Calculated properties

1. monoclinic CdHgSeTe (space group Pm), -0.8% uniaxial deformation along [001]: N12 volume 31.9 Å³ per atom
2. In6Te5S (space group Cm): HSE06+D3(BJ) bulk modulus 28 GPa
3. Rb4NaH5 (space group R-3m): PBEsol static dielectric constant 14.0
4. tetragonal BaSrCaRuO6 (space group I-4): r2SCAN volume 14.1 Å³ per atom
5. M-YTaO4 (space group C2/c), +1% uniaxial deformation along [100]: PBE0 lowest optical phonon at the zone centre (negative if imaginary) 111.9 cm⁻¹
6. tetragonal CdZrNi2 (space group P4/mmm): GAM elastic Debye temperature 329.1 K
7. bismuthinite (Bi2S3) (space group Pnma), +1.5% biaxial strain in the (100) plane, other dimensions held: rVV10 energy relative to the unstrained cell 3.566 meV/atom, mean in-plane stress, positive in tension 1.407 GPa
8. MgS (space group P42/mnm), +1% biaxial strain in the (110) plane: HSE06 computed smallest direct gap 4.378 eV
9. cubic Ca3PBr3 (space group Pm-3m): TASK hole mass (harmonic mean over directions) 0.551 m_e
10. chalcopyrite ZnSiP2 (space group I-42d), +1.6% uniaxial strain along [100]: PET-OMat-S (machine-learned potential) mean lattice thermal conductivity at 300 K 22.74 W/(m K), lattice thermal conductivity across the c axis at 300 K 22.80 W/(m K), lattice thermal conductivity along the c axis at 300 K 22.63 W/(m K), mean lattice thermal conductivity at 300 K with a single isotope of each element 23.55 W/(m K)
11. orthorhombic Mg2Cd3S4Se (space group Imm2): MS1 (remark: doubtful) hole mass (harmonic mean over directions) 0.555 m_e
12. trigonal BTe (space group P-3m1): HSE06+BSE binding energy of the lowest direct exciton 0.171 eV, refractive index at 589 nm with excitons 3.313
13. 1T-MoTe2 (space group P-3m1): mTASK density of states within about 0.2 eV of the Fermi level 0.305 states/eV per atom, mean Fermi velocity 3.432 10⁵ m/s
14. orthorhombic MgCdZn3Se5 (space group Imm2): r2SCAN formation energy -0.94 eV per atom
15. tetragonal FeO2 (space group P42nm), -0.8% uniaxial deformation along [100]: r2SCAN volume 8.8 Å³ per atom [observed: unstrained FeO2 (P1): volume 14.21 Å³/atom (diffraction)]
16. Hf3Ni2Cu (space group P4/mmm): SevenNet-l3i5 (machine-learned potential) lowest optical phonon at the zone centre (negative if imaginary) 46.93 cm⁻¹
17. monoclinic ScAg3As2O8 (space group C2/m): r2SCAN (remark: doubtful: two programs disagree under PBEsol) computed band gap 1.44 eV
18. cubic InPO4 (space group F-43m): vdW-DF2 shear modulus (Hill average) 3.77 GPa, Young's modulus (Hill average) 11.13 GPa, elastic constant C11 81.81 GPa, elastic constant C12 78.53 GPa, elastic constant C44 6.50 GPa
19. tetragonal Ta3Al2 (space group P4/mbm): r2SCAN formation energy -0.28 eV per atom
20. orthorhombic Ca2SnO4 (space group Pbam), biaxially strained by +3% in the (001) plane: AM05 volume 13.8 Å³ per atom [observed: unstrained Ca2SnO4 (Pbam): volume 13.02 Å³/atom (diffraction)]
21. monoclinic MgZn5S2Se4 (space group Cm), -1.5% uniaxial deformation along [001]: r2SCAN lattice constant a 20.69 Å, lattice constant b 3.987 Å, lattice constant c 6.418 Å, density 4.588 g/cm³, mean distance to the nearest neighbour 2.395 Å, shortest distance from Se to its first shell of neighbours 2.434 Å
22. Pt6AuAs (space group Fm-3m), on the lattice of Pt6AuSb: HISS density of states within about 0.2 eV of the Fermi level 0.628 states/eV per atom
23. monoclinic MgSiPSb (space group Cc): r2SCAN (remark: doubtful) hole mass (harmonic mean over directions) 0.289 m_e
24. orthorhombic Ti2WAl5 (space group Pmmm): PBEsol (remark: without LO-TO splitting) highest zone-center phonon frequency 367 cm⁻¹
25. trigonal InAuNiSn (space group P3m1), biaxially strained by +0.75% in the (11-20) plane: HSE06 density of states within about 0.2 eV of the Fermi level 0.399 states/eV per atom, mean Fermi velocity 9.701 10⁵ m/s, mean in-plane stress, positive in tension 0.969 GPa
26. TeO3 (space group R-3c): r2SCAN lattice constant a 4.937 Å, lattice constant c 13.06 Å, density 6.348 g/cm³, mean distance to the nearest neighbour 1.914 Å, shortest distance from Te to its first shell of neighbours 1.914 Å, longest distance from Te to its first shell of neighbours 1.914 Å [observed: a = 4.896, c = 13.022 Å (diffraction), density 5.08 g/cm³ (288 to 298 K)]
27. rhombohedral GaAlB3N5 (space group R3m), 20 GPa: HSE06 (remark: without LO-TO splitting) highest zone-center phonon frequency 1323 cm⁻¹
28. tetragonal MgHg4Se4Te (space group I-4m2), (001)-plane biaxial strain: +3.6%, cell clamped out of plane: PBEsol computed band gap 0.00 eV
29. ZrNbAlC (space group P63mc): r2SCAN resistivity at 300 K 21.8 μΩ cm
30. tetragonal MnGa2 (space group P4/mmm): r2SCAN volume 16.3 Å³ per atom
31. tetragonal Ti2AgCu (space group P4mm), with the lattice vectors of Hf2AgCu: r²SCAN+SOC computed band gap 0.00 eV
32. rhombohedral BaBiO3, biaxially strained by +0.75% in the (11-20) plane: PBEsol (remark: doubtful: the cells may differ in a second way, such as a distortion that only some of them made, so their differences needn't come from the stated change; without LO-TO splitting) highest zone-center phonon frequency 477 cm⁻¹ [observed: unstrained BaBiO3 (monoclinic distorted perovskite, C2/m): highest zone-centre phonon 570 cm⁻¹ (Raman scattering)]